[r2SCAN+rVV10] CrGeS3 (R-3, no. 148): atomic volume = 19.4 Å³ per atom
[DFT-HSE06] CuMg2InSe4 (Cm, no. 8): atomic volume = 25.7 Å³ per atom
[PBE0] Sr2Ga6O11 (Pnnm, no. 58): atomic volume = 12.9 Å³ per atom
[DFT-r2SCAN] TiVS3 (P2_1/m, no. 11): atomic volume = 17.6 Å³ per atom
[r2SCAN+rVV10] Y4SbTe3 (Pm-3m): atomic volume = 29.0 Å³ per atom
[r2SCAN+rVV10] BiPO4 (P21/m): atomic volume = 13.3 Å³ per atom; vs lab value: volume 13.44 Å³/atom (diffraction)
[DFT-r2SCAN] Ga2Ge2O7 (P2_1/c, no. 14): atomic volume = 12.0 Å³ per atom
[DFT-r2SCAN] Sc2Pt4GaGe (Amm2, no. 38): atomic volume = 16.6 Å³ per atom
[r2SCAN+rVV10] Sc3Ir2 (I4/mmm, no. 139): atomic volume = 18.7 Å³ per atom
[DFT-r2SCAN] UPd6Cu (P4/mmm, no. 123): atomic volume = 15.8 Å³ per atom
[DFT-HSE06] MgHgZn2S4 (I-42m, no. 121): atomic volume = 22.0 Å³ per atom
[r2SCAN+U] zinc-blende CoO (F-43m): atomic volume = 11.9 Å³ per atom; vs lab value: CoO (Fm-3m): volume 9.71 Å³/atom (diffraction)
[DFT-HSE06] ε-Ag2V4O11 (C2/m, no. 12): atomic volume = 12.3 Å³ per atom; vs lab value: volume 12.13 Å³/atom (diffraction)
[r2SCAN+U] CuCo2O4 (I4_1/amd, no. 141): atomic volume = 9.2 Å³ per atom
[DFT-HSE06] Ba2Ta2O7 (Cmcm, no. 63): atomic volume = 14.8 Å³ per atom
[DFT-r2SCAN] hexagonal La2O2S (P-3m1): atomic volume = 19.8 Å³ per atom; vs lab value: volume 19.70 Å³/atom (diffraction)